wolframite-type GaTaO₄ [#13], temperature: 300, mass of: Ga, mass: 54.9
functional: Boltzmann equation in r²SCAN, with Ga's mass set to 54.9
relative coherence contribution to the lattice thermal conductivity at 300 K (BTE, r2SCAN, one element's mass changed): 4.75 %
r2SCAN BTE 4ph share of heat-carrying phonon scattering at T = 300 K with mass substitution on one element: 3.5 %
κ-weighted median phonon MFP at 300 K with mass substitution on one element (Boltzmann transport, r2SCAN meta-GGA): 39.4 nm
r2SCAN phonon thermal conductivity in the a direction at 300 K from Boltzmann transport theory with one element's mass artificially altered: 10.02 W/(m·K)
κL along b at 300 K (r2SCAN, phonon BTE, modified mass for one element): 6.83 W/(m·K)
r²SCAN Boltzmann transport lattice thermal conductivity κ_lat along c at 300 K with an artificial mass for one element: 11.59 W/(m·K)

AgGaTeSe [#24], element: Ag
functional: r²SCAN, harmonic
lowest Γ-point optical phonon frequency (r2SCAN, negative if imaginary): 23 cm⁻¹
ω_max(Γ) (r2SCAN, no LO-TO splitting): 225 cm⁻¹
minimum r2SCAN phonon frequency at cell-doubling zone-boundary points (negative if imaginary): 22 cm⁻¹
highest lattice vibrational frequency from the r2SCAN meta-GGA: 243 cm⁻¹
r²SCAN mean phonon frequency: 124 cm⁻¹
first phonon band gap edge ratio from r2SCAN (upper/lower, 1 when there is no gap): 1.19

CeSiO₄ [#141]
functional: r²SCAN
volume per atom: 12.7 Å3/atom
measured: volume 12.49 Å³/atom (diffraction)

orthorhombic PdS₂
functional: r²SCAN+rVV10
calculated bandgap: 0.08 eV
measured: band gap 0.7 eV

CoRu₃ [#59]
functional: r²SCAN
volume per atom: 12.8 Å3/atom

Sc₂NiIn₈ (101) surface [#123], nonmagnetic calculation
functional: r²SCAN
workfunction: 4.02 eV

orthorhombic La₂TiO₅
functional: HSE
electronic dielectric constant: 3.94
frequency of the lowest Γ-point optical mode: 56 cm⁻¹
top of the phonon spectrum at Γ with the LO–TO correction applied: 873 cm⁻¹

Fe₂MoAl (111) surface [#225]
functional: r²SCAN
E_surf: 2.65 J/m^2